Nd2O5Se2Ti2 (C2/m, No. 12) was studied in r²SCAN, of the electrons alone, at long wavelengths, where its refractive index equals 2.271 and its birefringence equals 0.227.
O2ScTl (R-3m, No. 166) was studied in r²SCAN, of the electrons alone, at long wavelengths, where its refractive index equals 2.806 and its birefringence equals 0.458.
weberite-type La3O7Ta (Cmcm, No. 63) was studied in r²SCAN, of the electrons alone, at long wavelengths, where its refractive index equals 2.116 and its birefringence equals 0.024.
Within r²SCAN, of the electrons alone, at long wavelengths, aluminum tantalate (P-421m, No. 113) is found to have a refractive index of 2.081 and a birefringence of 0.048.
Within r²SCAN, of the electrons alone, at long wavelengths, ordered Cd0.5Zn0.5Se2C2N2 (P1, No. 1) is found to have a refractive index of 1.761 and a birefringence of 0.282.
Within PBEsol, of the electrons alone, at long wavelengths, lithium hexafluoroaluminate (R-3, No. 148) is found to have a refractive index of 1.414 and a birefringence of 0.019. Experimentally, Li3AlF6 (Pna21) has a refractive index of 1.3714.
Within PBEsol, of the electrons alone, C2LiN4Sc (C2/m, No. 12) is found to have a refractive index of 2.129 and a birefringence of 0.852.
Within r²SCAN, of the electrons alone, at long wavelengths, strontium azide (R-3m, No. 166) is found to have a refractive index of 1.656 and a birefringence of 0.526.
Within r²SCAN, of the electrons alone, at long wavelengths, BS3Tb (Pna21, No. 33) is found to have a refractive index of 2.499 and a birefringence of 0.078.
Within r²SCAN, of the electrons alone, at long wavelengths, Cs2F6LiTl (Fm-3m, No. 225) is found to have a refractive index of 1.581 and a birefringence of 0.000.
Within r²SCAN, of the electrons alone, at long wavelengths, terbium scandate (Pnma, No. 62) is found to have a refractive index of 2.096 and a birefringence of 0.058. As measured, TbScO3 (Pnma) has a refractive index of 2.11 (film, ellipsometry at 400 nm).
NaAlSiS4 (I222) was studied in r²SCAN, of the electrons alone, at long wavelengths, where its refractive index equals 1.956 and its birefringence equals 0.228.
Ge3KO9Ta (P-6c2, No. 188) was studied in r²SCAN, of the electrons alone, at long wavelengths, where its refractive index equals 1.734 and its birefringence equals 0.086.
lead bismuth oxyiodide (I4mm, No. 107) was studied in r²SCAN, of the electrons alone, at long wavelengths, where its refractive index equals 2.544 and its birefringence equals 0.172.
Within r²SCAN, of the electrons alone, at long wavelengths, rhombohedral PZO (R3c, No. 161) is found to have a refractive index of 2.348 and a birefringence of 0.053. Measurements on PbZrO3 (Pbam) find a refractive index of 2.16 (at 589 nm, least principal value).
Within r²SCAN, of the electrons alone, at long wavelengths, Sr2BiNbO6 (R3) is found to have a refractive index of 2.118 and a birefringence of 0.143.